Calculated properties

1. digallium pentatelluride (Ga2Te5) (#36), uniaxial strain ∥ [100]: +0.8%: r²SCAN+D3(BJ) volume 32 Å³/atom
2. Ge5Si7C4 (Pm), +1% uniaxial strain along [001]: r²SCAN volume 16 Å³/atom
3. Cr-Al compound CrAl3 (#139), uniaxial strain ∥ [001]: -2%: PBEsol (remark: not the ground state) volume 14 Å³/atom
4. copper silver oxide Cu3AgO4 (#65): r²SCAN volume 12 Å³/atom
5. Co-Cu-Al compound CoCu4Al7 (#35): r²SCAN volume 14 Å³/atom
6. LaFCl2 (#160), uniaxial strain ∥ [1-100]: +1.5%: HSE06+D3 volume 25 Å³/atom
7. barium antimonate (BaSb2O6) (#15): PBEsol (remark: doubtful: it relaxed to a cell whose proportions differ from the given one's by over 8%) volume 15 Å³/atom [measured: BaSb2O6 (P-31m): volume = 15.59 Å³/atom (294 K, diffraction)]
8. Ag-Au-Zn compound Ag4Au5Zn (#10): PBEsol volume 17 Å³/atom
9. Mg2Zn5STe6 (Cm): PET-MAD-S 1.6 (machine-learned potential) volume 28 Å³/atom
10. SnSTe (#156): LDA volume 26 Å³/atom
11. ordered Cd0.5Hg0.5Se0.875Te0.125 (#25): PBEsol volume 29 Å³/atom
12. molybdenum ruthenium silicide MoRuSi (#187): r²SCAN+rVV10 volume 14 Å³/atom
13. SrGeF (R-3m): HSE06 volume 21 Å³/atom
14. zirconium telluride Zr3Te (#82): PBEsol volume 22 Å³/atom
15. NaCa2GaO4 (I-42m): PBEsol volume 15 Å³/atom
16. ruthenium iron zinc carbide RuFe2ZnC (#123), uniaxial strain ∥ [001]: +1.2%: PBEsol volume 11 Å³/atom
17. ordered In0.4Al0.6P (#160): PBEsol volume 22 Å³/atom
18. Ti-Pd-Ni-Al compound Ti2PdNi3Al2 (#156), uniaxial strain ∥ [1-100]: +2%: EAM (force field) volume 16 Å³/atom
19. C14H8S6 (#14): r²SCAN+D4 volume 13 Å³/atom [measured: volume = 13.42 Å³/atom (298 K, diffraction)]
20. lead zinc telluride Pb3Zn2Te5 (#166): PBEsol volume 29 Å³/atom
21. lanthanum yttrium oxide (LaYO3) (#148), -1.5% biaxial strain parallel to (11-20): PET-MAD-S 1.6 (machine-learned potential) volume 16 Å³/atom
22. Sc4GeSe3 (#13): r²SCAN volume 21 Å³/atom
23. Co8Pt (I4/mmm): r²SCAN+rVV10 volume 11 Å³/atom
24. Mn-Co compound MnCo3 (#187): rVV10 (remark: doubtful) volume 11 Å³/atom
25. RbLi2BrCl2 (#71): r²SCAN volume 25 Å³/atom
26. Pb4Al6O12Te (#217): MACE-MPA-0 (machine-learned potential) volume 19 Å³/atom
27. perfluoropentacene (C22F14) (#14): r²SCAN+D3(BJ) volume 11 Å³/atom [measured: volume = 11.07 Å³/atom (173 K, diffraction)]
28. antimony(III) oxide (Sb2O3) (#186), under 12 GPa: PBEsol volume 12 Å³/atom [measured: Sb2O3 (Fd-3m) at ambient pressure: volume = 17.10 Å³/atom (diffraction)]
29. C2I4O2Pt2 (#15): rev-vdW-DF2 volume 29 Å³/atom
30. YGe2 (I41/amd): PBEsol volume 21 Å³/atom
31. calcium gold phosphide Ca2Au3P (#166): PET-OMat-S (machine-learned potential) volume 21 Å³/atom
32. Sc-Co-Ga compound Sc3Co2Ga (#123), spins antiparallel between neighbouring (110) planes: BEEF-vdW volume 16 Å³/atom